Computed values

Sn₃SiGe₄ (Amm2) by GFN1-xTB (tight binding) (remark: without LO-TO splitting) -> highest-frequency Γ mode without LO–TO splitting 354 cm⁻¹
Zn₂Ag₂Y (I4/mmm), (110)-plane biaxial strain: -2.4% by HSE (remark: without LO-TO splitting) -> highest-frequency Γ mode without LO–TO splitting 241 cm⁻¹
Hg3ZnSeTe3 (Pmm2), +1.6% biaxial strain in the (001) plane by GGA-PBEsol (remark: without LO-TO splitting) -> highest-frequency Γ mode without LO–TO splitting 178 cm⁻¹
CoGe (Pnma), under biaxial strain of -3% in the (010) plane, other dimensions fixed by r²SCAN (remark: without LO-TO splitting) -> highest-frequency Γ mode without LO–TO splitting 345 cm⁻¹
Hg₂Te₂Se₃S (Cm), (001)-plane biaxial strain: +0.75% by HSE06+D3(BJ) (remark: without LO-TO splitting) -> highest-frequency Γ mode without LO–TO splitting 317 cm⁻¹
HgCd₂ZnS₄ (P4̄2m) by GGA-PBEsol (remark: without LO-TO splitting) -> highest-frequency Γ mode without LO–TO splitting 296 cm⁻¹
Ga₂Fe₂YC (P4/mmm) by SOGGA (remark: without LO-TO splitting) -> highest-frequency Γ mode without LO–TO splitting 584 cm⁻¹
CuBTeSe (Cc) by PBE0 (remark: without LO-TO splitting) -> highest-frequency Γ mode without LO–TO splitting 583 cm⁻¹
Ca2BiSbO6 (C2/m), on the lattice of Ca2InSbO6 by SevenNet-0+D3(BJ) (machine-learned potential) (remark: without LO-TO splitting) -> highest-frequency Γ mode without LO–TO splitting 741 cm⁻¹
GaAl3BP5 (R3m), +2% biaxial strain in the (0001) plane by r²SCAN (remark: without LO-TO splitting) -> highest-frequency Γ mode without LO–TO splitting 725 cm⁻¹
Cu₃Ba₂S₅ (Cmmm), (001)-plane biaxial strain: +3% by GGA-PBEsol (remark: without LO-TO splitting) -> highest-frequency Γ mode without LO–TO splitting 336 cm⁻¹
Ag₂SrSiS₃Se (P1) by HSE (remark: without LO-TO splitting) -> highest-frequency Γ mode without LO–TO splitting 522 cm⁻¹
δ-WN (P-6m2) by GGA-PBEsol (remark: without LO-TO splitting) -> highest-frequency Γ mode without LO–TO splitting 481 cm⁻¹
Zr₂HfCN₂ (I4mm) by PET-OMAD-S (machine-learned potential) (remark: without LO-TO splitting) -> highest-frequency Γ mode without LO–TO splitting 593 cm⁻¹
SnSi₃ (R3̄m) by GGA-PBEsol (remark: without LO-TO splitting) -> highest-frequency Γ mode without LO–TO splitting 476 cm⁻¹
SnCoMg₂ (P6₃/mmc), +2% [112̄0] uniaxial strain, lateral dimensions fixed by HSE (remark: without LO-TO splitting) -> highest-frequency Γ mode without LO–TO splitting 287 cm⁻¹
ZnInScMg (Pmmm) by HSE (remark: without LO-TO splitting) -> highest-frequency Γ mode without LO–TO splitting 267 cm⁻¹
GaIn₃N₂Sb₂ (C2/m) by GGA-PBEsol (remark: without LO-TO splitting) -> highest-frequency Γ mode without LO–TO splitting 413 cm⁻¹
Rh5Zn (P4/mmm) by HSE (remark: without LO-TO splitting) -> highest-frequency Γ mode without LO–TO splitting 237 cm⁻¹
PtRb₂Se₂ (Immm), under biaxial strain of +3.6% in the (100) plane, other dimensions fixed by r²SCAN (remark: without LO-TO splitting) -> highest-frequency Γ mode without LO–TO splitting 204 cm⁻¹
V3W5 (Im-3m) by HSE12 (remark: without LO-TO splitting) -> highest-frequency Γ mode without LO–TO splitting 311 cm⁻¹
LaAlSeS (Pm), +1.6% biaxial strain in the (001) plane, other dimensions held by HISS (remark: without LO-TO splitting) -> highest-frequency Γ mode without LO–TO splitting 336 cm⁻¹
Ga5Al2SbAs6 (R3m), +3% uniaxial strain along [11-20] by GGA-PBEsol (remark: without LO-TO splitting) -> highest-frequency Γ mode without LO–TO splitting 365 cm⁻¹
AsCrF₆ (R3̄) by HSE (remark: without LO-TO splitting) -> highest-frequency Γ mode without LO–TO splitting 611 cm⁻¹
TaZrB4 (P6/mmm) by PET-OMAD-S (machine-learned potential) (remark: without LO-TO splitting) -> highest-frequency Γ mode without LO–TO splitting 756 cm⁻¹
ScRbS₂ (R3̄m), with the lattice vectors of RbYS₂ by LDA (remark: without LO-TO splitting) -> highest-frequency Γ mode without LO–TO splitting 292 cm⁻¹
Ag₃Pd₄ (I4/mmm) by r²SCAN (remark: without LO-TO splitting) -> highest-frequency Γ mode without LO–TO splitting 196 cm⁻¹
PbNi₅ (Cmmm) by HSE (remark: doubtful: it relaxed to a cell whose proportions differ from the given one's by over 8%; without LO-TO splitting) -> highest-frequency Γ mode without LO–TO splitting 637 cm⁻¹
Mg3CaO4 (Pmmm) by PET-OMAD-S (machine-learned potential) (remark: without LO-TO splitting) -> highest-frequency Γ mode without LO–TO splitting 577 cm⁻¹
In₅P₂As₂Sb (I4̄m2) by GFN1-xTB (tight binding) (remark: without LO-TO splitting) -> highest-frequency Γ mode without LO–TO splitting 331 cm⁻¹
Mn₂La₂O₃S₂ (I4/mmm), with the lattice vectors of La₂Fe₂O₃S₂ by PET-OMat-S (machine-learned potential) (remark: without LO-TO splitting) -> highest-frequency Γ mode without LO–TO splitting 553 cm⁻¹
antifluorite Mg₂Si, pressure: 3 GPa by LDA (remark: without LO-TO splitting) -> highest-frequency Γ mode without LO–TO splitting 312 cm⁻¹ [measured: Mg2Si (Fm-3m) at ambient pressure: highest zone-centre phonon 267 cm⁻¹ (at 300 K)]